MnCoAl5 (space group P4/mmm) by DFT-r2SCAN => computed Eg 0.00 eV
ScHf3N4 (space group P63/mmc), nonmagnetic calculation by DFT-r2SCAN => computed Eg 0.00 eV
antiperovskite Ca3SnO (space group Pm-3m) by DFT-HSE06 => computed Eg 0.35 eV
Sr16Y7Bi8SiO48 (space group P1) by r2SCANh => computed Eg 1.17 eV
Fe5Sn (space group P-3m1) by DFT-r2SCAN => computed Eg 0.00 eV
Ca5MgO6 (space group C2/m) by GW (G0W0@r2SCAN) => computed Eg 6.77 eV
Bi6WO12 (space group R-3) by r2SCAN+rVV10 => computed Eg 2.62 eV
Ti4N (space group C2/m) by DFT-r2SCAN => computed Eg 0.00 eV
Mg2HgCdS4 (space group I-42m), start: r²SCAN by GW (G0W0@r2SCAN) => computed Eg 3.07 eV
Cd2Si2As3P (space group C2) by DD-RSH-CAM with spin-orbit coupling => computed Eg 1.71 eV
double perovskite Ba2InNbO6 by evGW0 => computed Eg 5.85 eV
SrZrGeO5 (space group C2/c) by DD-r2SCANH with spin-orbit coupling => computed Eg 6.91 eV
Y6ZnBi2 (space group P-62m) by DFT-r2SCAN => computed Eg 0.00 eV
CdZnSeS (space group I212121) by DFT-r2SCAN => computed Eg 1.60 eV [expt.: Cd0.5Zn0.5S0.5Se0.5 (wurtzite, P63mc): band gap = 2.45 eV (film, 300 K, optical transmission)]
Cu2GaBO4 (space group I-4) by DFT-HSE06 => computed Eg 1.55 eV
Ca3Ga2N4 (space group C2/c) by DFT-r2SCAN => computed Eg 2.55 eV
scheelite-type BaMoO4 (space group I41/a) by r2SCAN+U+rVV10 => computed Eg 4.51 eV [expt.: optical gap = 4.47 eV (scheelite, powder, ball-milled 30 min at 850 rpm, crystallite size 27 nm, UV-Vis absorption)]
Ca4HfN4 (space group P-1) by DFT-HSE06 => computed Eg 2.14 eV
Bi2SnSe4 (space group R-3m) by G0W0 with spin-orbit coupling => computed Eg 0.29 eV
monoclinic CuNb2O6 (space group P21/c) by DFT-HSE06 => computed Eg 3.73 eV [expt.: CuNb2O6 (phase not stated): band gap = 1.9 eV]
GaGeTe (space group R-3m) by G0W0 with spin-orbit coupling => computed Eg 1.05 eV
Ga4TiO8 (space group C2/m), start: r²SCAN by GW (G0W0@r2SCAN) => computed Eg 4.86 eV
Cu2MgSnTe4 (space group I-4) by DFT-r2SCAN => computed Eg 0.21 eV
La2MgNiO6 (space group R-3) by DFT-HSE06 => computed Eg 2.77 eV